Simulation summary

Calculations on Zn3CdBe3Te7 (space group R3m) with PET-OMAD-S (machine-learned potential) (remark: without LO-TO splitting) yield a highest optical phonon frequency at Γ of 481 cm-1. Experimentally, MgS (Fm-3m) has a highest zone-centre phonon of 240 cm⁻¹ (infrared spectroscopy). Calculations on MgS (magnesium monosulfide) (space group R3m) with r2SCAN (remark: without LO-TO splitting) yield a highest optical phonon frequency at Γ of 378 cm-1. Calculations on V3S2 (space group I4/mmm) (pressurized to 6 GPa) with optB88-vdW (remark: without LO-TO splitting) yield a highest optical phonon frequency at Γ of 402 cm-1. Calculations on Al2Ca2Se5 (space group P-3m1) with r2SCAN+D3(BJ) (remark: without LO-TO splitting) yield a highest optical phonon frequency at Γ of 476 cm-1. With PET-OMat-S (machine-learned potential), we obtain for TiCs2F4Cl2 (space group C2/m) (pressurized to 2 GPa) (remark: without LO-TO splitting) a highest optical phonon frequency at Γ of 567 cm-1. Calculations on CuRhTe4 (space group P2/m) (+1.6% uniaxial strain parallel to [100]) with PBEsol (remark: without LO-TO splitting) yield a highest optical phonon frequency at Γ of 216 cm-1. With PBEsol, we obtain for MgCa2N2 (space group C2/m) ((001)-plane biaxial strain: +1%, cell clamped out of plane) (remark: without LO-TO splitting) a highest optical phonon frequency at Γ of 550 cm-1. Calculations on Ga2In2AsSb3 (space group Pmm2) (-1% isotropic strain within the (100) plane) with SG4 (remark: without LO-TO splitting) yield a highest optical phonon frequency at Γ of 221 cm-1. With HSE06+D3(BJ), we obtain for IBr (iodine(I) bromide) (space group P2_1/c) (remark: doubtful: it relaxed to a cell whose proportions differ from the given one's by over 8%; without LO-TO splitting) a highest optical phonon frequency at Γ of 244 cm-1. With r2SCAN, we obtain for LaY3Sb2Se2 (space group Pm) (remark: without LO-TO splitting) a highest optical phonon frequency at Γ of 184 cm-1. With PBEsol, we obtain for Al5P3As2 (space group R3m) (remark: without LO-TO splitting) a highest optical phonon frequency at Γ of 459 cm-1. With r2SCAN, we obtain for AgMnO2 (space group C2/m) (+1% biaxial strain in the (100) plane) (remark: not the ground state; without LO-TO splitting) a highest optical phonon frequency at Γ of 635 cm-1.